Computed values

crystal & space group & system & method & remark & result & observed \\
\hline
V4ZnC2S & P-6m2, #187 & - & GGA-PBEsol & - & DOS near EF (about ±0.2 eV) 0.679 states/eV per atom; G_VRH 124.8 GPa; aggregate Young's modulus Y (VRH) 306.6 GPa; C11 366.1 GPa; C12 85.07 GPa; C13 126.2 GPa & - \\
cubic SrF2 & - & started as Pnma & HSE06+BSE & - & real part of the complex refractive index at 589 nm with excitonic effects 1.569 & refractive index 1.4392 (at 546 nm, 288 K) \\
zinc-blende CdSe & F-43m & +2% uniaxial strain along [110] & MACE-MPA-0+D3(BJ) (machine-learned potential) & - & atomic volume 29.0 Å³/atom & unstrained CdSe (P63mc): volume 28.05 Å³/atom (diffraction) \\
HfZr2Se3Te3 & Cm, #8 & - & HSE06 hybrid DFT & doubtful: it includes the strain energy of another functional's geometry & formation enthalpy -1.29 eV atom⁻¹ & - \\